Compound	Symmetry	Theory	Result	experiment
LiSrAs	P63/mmc, #194	PBEsol	elastic constant C13 23.03 GPa; elastic constant C33 64.45 GPa; elastic constant C44 37.25 GPa; median energy of the optical transitions 3.184 eV; Poisson's ratio (Hill average) 0.174; longitudinal speed of sound in a polycrystal 4.723 km/s	-
B3PAsSb	P3m1, #156	PBEsol	elastic constant C13 42.14 GPa; elastic constant C33 327.6 GPa; elastic constant C44 104.1 GPa; Poisson's ratio (Hill average) 0.163; Vickers hardness (empirical estimate) 17.40 GPa; longitudinal speed of sound in a polycrystal 7.543 km/s	-
SrZnSi2N4	I-4, #82	PBEsol	elastic constant C13 126.0 GPa; elastic constant C33 144.0 GPa; elastic constant C44 91.06 GPa; Poisson's ratio (Hill average) 0.307; longitudinal speed of sound in a polycrystal 7.092 km/s; transverse speed of sound in a polycrystal 3.740 km/s	-
HfIr2Cu	P4/mmm, #123	LDA	elastic constant C13 216.2 GPa; elastic constant C33 372.6 GPa; elastic constant C44 139.7 GPa; Poisson's ratio (Hill average) 0.306; longitudinal speed of sound in a polycrystal 4.838 km/s; transverse speed of sound in a polycrystal 2.558 km/s	-
hcp Ru	P63/mmc	PBEsol	elastic constant C13 190.2 GPa; elastic constant C33 719.3 GPa; elastic constant C44 209.8 GPa; Poisson's ratio (Hill average) 0.239; longitudinal speed of sound in a polycrystal 7.143 km/s; transverse speed of sound in a polycrystal 4.184 km/s	C13 168 GPa (hexagonal, single crystal, 298 K), C33 624 GPa, C44 189.2 GPa (hexagonal, single crystal, 293 K, ultrasonic), Poisson's ratio 0.251 (hcp), longitudinal speed of sound 6530 m/s, or 6.53 km/s (hcp, 293 K), transverse speed of sound 3740 m/s (hcp)
WPt2Ni	I4/mmm	HISS	elastic constant C13 253.4 GPa; elastic constant C33 487.9 GPa; elastic constant C44 175.8 GPa; Poisson's ratio (Hill average) 0.315; longitudinal speed of sound in a polycrystal 5.168 km/s; transverse speed of sound in a polycrystal 2.686 km/s	-
AgPdGa	P-6m2, #187	PBEsol	elastic constant C13 89.86 GPa; elastic constant C33 166.1 GPa; elastic constant C44 39.54 GPa; Drude plasma energy (mean over directions) 7.418 eV; Drude plasma energy (in the basal plane) 8.097 eV; Drude plasma energy (along c) 5.825 eV	-
CsKMgSe2	I-4m2, #119	PBEsol	elastic constant C13 7.82 GPa; elastic constant C33 21.24 GPa; elastic constant C44 1.84 GPa; median energy of the optical transitions 4.865 eV; Poisson's ratio (Hill average) 0.356; longitudinal speed of sound in a polycrystal 2.531 km/s	-
AuAlS2	R-3m, #166	PBEsol	elastic constant C13 55.60 GPa; elastic constant C33 352.1 GPa; elastic constant C44 12.70 GPa; Poisson's ratio (Hill average) 0.341; longitudinal speed of sound in a polycrystal 4.504 km/s; transverse speed of sound in a polycrystal 2.213 km/s	-
LiNbTe2	P63/mmc, #194	PBEsol	elastic constant C13 34.93 GPa; elastic constant C33 76.33 GPa; elastic constant C44 36.63 GPa; Poisson's ratio (Hill average) 0.232; longitudinal speed of sound in a polycrystal 3.937 km/s; transverse speed of sound in a polycrystal 2.325 km/s	-
Sr2CaO3	P-3m1	PBEsol	elastic constant C13 59.68 GPa; elastic constant C33 183.0 GPa; elastic constant C44 68.71 GPa; Poisson's ratio (Hill average) 0.236; longitudinal speed of sound in a polycrystal 6.327 km/s; transverse speed of sound in a polycrystal 3.720 km/s	-
Pt3Cd	P4/mmm	HSE06	elastic constant C13 179.2 GPa; elastic constant C33 282.4 GPa; elastic constant C44 73.32 GPa; Poisson's ratio (Hill average) 0.363; longitudinal speed of sound in a polycrystal 4.016 km/s; transverse speed of sound in a polycrystal 1.860 km/s	-
RuAg	P4/mmm	PBEsol	elastic constant C13 152.9 GPa; elastic constant C33 246.2 GPa; elastic constant C44 81.77 GPa; Poisson's ratio (Hill average) 0.363; longitudinal speed of sound in a polycrystal 4.990 km/s; transverse speed of sound in a polycrystal 2.312 km/s	-
Sn2TiO4	P-3m1	PBEsol	elastic constant C13 71.67 GPa; elastic constant C33 198.2 GPa; elastic constant C44 31.84 GPa; Poisson's ratio (Hill average) 0.351; longitudinal speed of sound in a polycrystal 4.750 km/s; transverse speed of sound in a polycrystal 2.276 km/s	-
HfMgAl2	P4/mmm	HSE06	elastic constant C13 55.99 GPa; elastic constant C33 181.6 GPa; elastic constant C44 79.58 GPa; Poisson's ratio (Hill average) 0.190; longitudinal speed of sound in a polycrystal 5.692 km/s; transverse speed of sound in a polycrystal 3.521 km/s	-
Al2NP	P-4m2	PBEsol+D4	elastic constant C13 104.6 GPa; elastic constant C33 146.6 GPa; elastic constant C44 70.29 GPa; Poisson's ratio (Hill average) 0.295; Vickers hardness (empirical estimate) 9.370 GPa; longitudinal speed of sound in a polycrystal 8.665 km/s	-
VMn2	I4/mmm, #139	BEEF-vdW	elastic constant C13 150.4 GPa; elastic constant C33 435.7 GPa; elastic constant C44 99.83 GPa; Poisson's ratio (Hill average) 0.297; longitudinal speed of sound in a polycrystal 7.245 km/s; transverse speed of sound in a polycrystal 3.895 km/s	-
SrCa2P2	P-3m1, #164	AM05	elastic constant C13 29.80 GPa; elastic constant C33 49.77 GPa; elastic constant C44 35.53 GPa; Poisson's ratio (Hill average) 0.266; longitudinal speed of sound in a polycrystal 5.199 km/s; transverse speed of sound in a polycrystal 2.937 km/s	-
CaLa2Zn	P4/mmm	HSE06	elastic constant C13 16.98 GPa; elastic constant C33 35.49 GPa; elastic constant C44 24.32 GPa; Poisson's ratio (Hill average) 0.214; longitudinal speed of sound in a polycrystal 3.429 km/s; transverse speed of sound in a polycrystal 2.069 km/s	-
BaMnSi	P4/nmm, #129	rVV10	elastic constant C13 16.78 GPa; elastic constant C33 36.25 GPa; elastic constant C44 6.78 GPa; largest spin moment on one atom 2.208 μB; Poisson's ratio (Hill average) 0.285; longitudinal speed of sound in a polycrystal 3.326 km/s	-
Ta2CuAl	I4/mmm, #139	PBEsol	elastic constant C13 143.9 GPa; elastic constant C33 226.1 GPa; elastic constant C44 134.2 GPa; Drude plasma energy (mean over directions) 5.389 eV; Drude plasma energy (in the basal plane) 6.242 eV; resistivity times mean free path, ρλ (mean over directions) 10.95 10⁻¹⁶ Ω m²	-
NaIn2BiI6	R3	PBEsol	elastic constant C13 11.66 GPa; elastic constant C33 13.00 GPa; elastic constant C44 4.17 GPa; Poisson's ratio (Hill average) 0.414; longitudinal speed of sound in a polycrystal 1.874 km/s; transverse speed of sound in a polycrystal 0.719 km/s	-
NbRh2Zn	I4/mmm, #139	PBEsol	elastic constant C13 206.2 GPa; elastic constant C33 310.8 GPa; elastic constant C44 107.0 GPa; Poisson's ratio (Hill average) 0.341; longitudinal speed of sound in a polycrystal 5.690 km/s; transverse speed of sound in a polycrystal 2.797 km/s	-
D022 MoNi3	I4/mmm, #139	PBEsol	elastic constant C13 204.3 GPa; elastic constant C33 364.8 GPa; elastic constant C44 152.7 GPa; Poisson's ratio (Hill average) 0.317; longitudinal speed of sound in a polycrystal 6.402 km/s; transverse speed of sound in a polycrystal 3.313 km/s	-